SnBi3Ag3S8 [R-3m] by r²SCAN => first-order pressure coefficient of the electronic gap -80.6 meV/GPa, calculated slope of Eg versus the natural logarithm of volume 4.71 eV, calculated logarithmic volume derivative of the minimum direct bandgap 3.38 eV, bulk modulus B 58.4 GPa
CuCoZr4 [P4/mcc] by r²SCAN => density of electronic states at εF 0.96 per eV per atom
LaSrSi2 [Amm2] by r²SCAN => elastic shear modulus 38.4 GPa, elastic modulus (E) 93.9 GPa, Poisson's ratio (μ) 0.22, calculated density 4.41 g/cc, bulk modulus B 56.1 GPa, universal anisotropy 0.33
AlIn2TlF6 [P-1] by r²SCAN => average Bader charge of Tl 0.75 e, average Bader charge of In 0.96 e, average Bader charge of Al 2.63 e, average Bader charge of F -0.88 e
Rb4P21I [Cmcm] by r²SCAN+rVV10 => volume per atom 27.4 A^3/atom; vs lab value: volume = 27.29 Å³/atom (diffraction)
Al6Hf2Si [C2/m] by r²SCAN => interband ε2 at 0.5 eV 77, interband ε2 at 0.75 eV 57, interband ε2 at 1 eV 52, interband ε2 at 1.25 eV 50, interband ε2 at 1.5 eV 40, interband ε2 at 2 eV 29
Al2Mg2Ca [I4/mmm] by r²SCAN => 3p-projected electron count per Al site in the occupied bands 3.3, normalized first moment of the occupied Al 3p projected density of states about EF -1.80 eV
Ca3LaCo8P8 [P4/mmm] by r²SCAN => formation energy per atom -0.90 eV/atom